First-principles data

* Si8Ge3C3Sn2 (P3m1), uniaxial strain ε = +1% along [0001]: DFT-PBE unit-cell parameter a 3.711 angstrom, c lattice constant 25.38 angstrom, ρ 3.929 g/cm3, average nearest-neighbour interatomic distance 2.204 angstrom, distance from carbon to the closest atom in its first coordination shell 1.890 angstrom, maximum distance from C to its first-shell neighbors 2.237 angstrom
* InGa4P2Sb3 (R3m): DFT-PBEsol ΔEf -0.15 eV per atom
* Mn2CoNi (Pmmm): AM05 net magnetization 0.00 Bohr magnetons per atom
* Al5C3N (P63/mmc): DFT-PBE mean atomic volume 11.3 Å³/atom; vs measured: Al5C3N (P63mc): volume 11.22 Å³/atom (diffraction)
* Pt2Co2GeSi3 (Pm): SevenNet-0 (machine-learned potential) mean atomic volume 13.9 Å³/atom
* SrPbTi2O6 (P4/mmm): HSEsol computed lowest direct bandgap 3.265 eV
* Ba2CaMnP3 (Cmce): DFT-PBE computed E_CBM − E_VBM over the mesh k-points only (may exceed the true Eg, taken as 0 if below 0.1 eV) 0.00 eV
* W4S5Se3 (Cm), Cm site ordering, fraction of unlike pairs = 40%: PBE+D3(BJ) computed lowest direct bandgap 1.375 eV
* ScBa2Cu3O7 (Pmmm): DFT-PBEsol unit-cell parameter a 3.721 angstrom, cell length b 3.817 angstrom, c lattice constant 11.43 angstrom, ρ 6.367 g/cm3, average nearest-neighbour interatomic distance 2.041 angstrom, distance from copper to the closest atom in its first coordination shell 1.861 angstrom
* BaSrHfZrO6 (Pmmm): DFT-PBEsol mean atomic volume 14.2 Å³/atom
* Li2Cr3TeO8 (R-3m): DFT-PBEsol mean atomic volume 10.8 Å³/atom
* caesium lead triiodide (CsPbI3) (I4/mcm), uniaxial strain ε = +3.6% along [100]: DFT-PBEsol c lattice constant 12.66 angstrom, ρ 5.043 g/cm3, average nearest-neighbour interatomic distance 3.309 angstrom, distance from iodine to the closest atom in its first coordination shell 3.165 angstrom, maximum distance from I to its first-shell neighbors 3.174 angstrom, strain averaged over the two transverse directions -1.327 %
* Sc2AlN3 (P-3m1): DFT (LDA) shear modulus (VRH average) 164.3 GPa, VRH Young's modulus 399.6 GPa, elastic stiffness coefficient c11 468.1 GPa, elastic stiffness coefficient c12 129.1 GPa, elastic stiffness coefficient c13 102.2 GPa
* wurtzite indium monophosphide: PBE0 computed lowest direct bandgap 2.034 eV; vs measured: InP (P63mc): band gap 1.42 eV (nanostructure, 300 K, photoluminescence)
* strontium titanium trioxide (SrTiO3) (Amm2), +1.6% strain along [100], no Poisson relaxation: DFT-PBEsol E(ε) − E(0) 2.879 meV per atom, uniaxial stress σ (positive in tension) 5.095 GPa
* MgZn3O4 (P3m1), ε_biax = +2.4% in the (0001) plane: r2SCAN+D3(BJ)-ATM mean atomic volume 11.9 Å³/atom
* TiVO4 (I41md), ε_biax = +1.5% in the (001) plane: DFT-PBEsol mean atomic volume 10.2 Å³/atom
* Ti2NbVSi8 (C222): DFT-r2SCAN density of states within about 0.4 eV of the Fermi energy 0.295 states/eV per atom
* CuC2N2S2 (P-1), +1% biaxial strain in the (010) plane: PBE+D3(BJ) mean atomic volume 17.0 Å³/atom; vs measured: unstrained CuC2N2S2 (P-1): volume 17.25 Å³/atom (300 K, diffraction)
* MoOS (F-43m), +3.6% shear strain between [001] and [110]: DFT-PBE maximum local spin moment 1.765 Bohr magnetons, E(ε) − E(0) 0.645 meV per atom, shear stress component 0.388 GPa
* rock-salt barium monosulfide, uniaxial strain ε = -1% along [001]: DFT-PBEsol lowest Γ-point phonon frequency excluding acoustic modes (imaginary reported as negative) 142.8 cm⁻¹, one-third of the trace of the high-frequency dielectric tensor 5.024; vs measured: unstrained BaS (rock-salt, Fm-3m): electronic permittivity 4.5
* NbWO4 (Cmmm), ε_biax = -0.8% in the (100) plane: DFT (LDA) maximum distance from W to its first-shell neighbors 2.013 angstrom, strain along the (100) plane normal 0.259 %
* CuAl7 (C2/m): DFT-r2SCAN distance from aluminum to the closest atom in its first coordination shell 2.728 angstrom, maximum distance from Al to its first-shell neighbors 2.835 angstrom
* Sr2HfTiO6 (P4/m), uniaxial strain ε = -1% along [001]: SevenNet-0 (machine-learned potential) E(ε) − E(0) 1.148 meV per atom, uniaxial stress σ (positive in tension) -2.816 GPa